Simulation summary

Formula & Symmetry & Theory & V/N [Å3/atom] & measured \\
\hline
Ti$_5$Ni$_3$ & P4/mmm & DFT (r2SCAN) & 14.2 & - \\
Er$_2$CuGa & P4/mmm & DFT (r2SCAN) & 20.9 & - \\
NbTe$_4$ & P4/mcc & r2SCAN+rVV10 & 29.4 & volume = 27.67 Å³/atom (diffraction) \\
Sr$_2$CaBN$_3$ & P4/mmm & hybrid DFT (HSE06) & 16.6 & - \\
Al$_9$Si$_2$O$_{16}$(BO$_3$) & Pmn2$_1$ & r2SCAN0 & 10.5 & - \\
μ-Ta$_6$Co$_7$ & - & DFT (r2SCAN) & 13.7 & - \\
MgCu2-type LaAl$_2$ & - & DFT (r2SCAN) & 22.4 & - \\
LaThCo4 & R3m & DFT (r2SCAN) & 16.4 & - \\